Computed values

Experimentally, CN4Si2 (Aea2) has a = 5.44, b = 13.58, c = 4.81 Å (powder, diffraction, on the paper's own axes).
Q: What does DFT-PBE give for CN4Si2 (Aea2) (under biaxial strain of -2% in the (001) plane)?
A: The lattice constant a is 5.417 Å, the lattice constant b is 13.73 Å, the lattice constant c is 4.916 Å, the density is 2.257 g/cm³, the mean distance to the nearest neighbour is 1.491 Å and the shortest distance from Si to its first shell of neighbours is 1.682 Å.